* ZrO₂ (Pca2₁), +1.2% uniaxial strain parallel to [100]: rigid-ion Morse (force field) strain-induced change in total energy 2.134 meV atom⁻¹, uniaxial stress (tension positive) 4.909 GPa
* YTiO₃ (P3m1): PBE total magnetic moment per atom 0.20 μ_B/atom [measured: YTiO3 (orthorhombic GdFeO3-type perovskite, Pnma): saturation moment per atom 0.16 μB (single crystal, magnetometry)]
* ZrTaCN (R3m): PBE mean atomic volume 11.8 Å³ per atom
* NbVWS8 (Cm), at 3 GPa: r2SCAN+D3(BJ) average DOS within approximately ±0.4 eV of the Fermi level 0.252 states/eV per atom
* Ru₂Gd (Fd3̄m): LDA length of lattice vector a 7.414 Å, density 11.71 g/cm3, average nearest-neighbor distance 2.772 Å, d_min(Gd–first shell) 3.074 Å, longest Gd bond length in the first coordination shell 3.211 Å
* ThCo2Ge2 (P4/nmm), spins ferromagnetic: PBEsol average DOS within approximately ±0.2 eV of the Fermi level 0.895 states/eV per atom, spin polarisation near the Fermi level 8.08 %
* alpha-Si₃N₄ (P31c), [0001] axis strained by +1.6%, remaining dimensions unchanged: PET-OMAD-S+D3(BJ) (machine-learned potential) strain-induced change in total energy 3.512 meV atom⁻¹, uniaxial stress (tension positive) 6.719 GPa
* AlSc₂BN₄ (Pm): SevenNet-l3i5 (machine-learned potential) formation energy from the elements -1.25 eV/atom
* B20 CoGe, 2 GPa: PET-MAD-S 1.6 (machine-learned potential) lowest zone-center optical phonon frequency (negative if imaginary) 141.9 1/cm
* ZnCdS₂ (R3m), [0001] axis strained by -2.4%, remaining dimensions unchanged: Stillinger-Weber (force field) strain-induced change in total energy 5.995 meV atom⁻¹, uniaxial stress (tension positive) -3.771 GPa
* TaAsBr (R3m), at 1 GPa: PBE+D3(BJ) mean atomic volume 20.2 Å³ per atom
* CrVTi₄C₄ (C2/m): r2SCAN average DOS within approximately ±0.2 eV of the Fermi level 0.577 states/eV per atom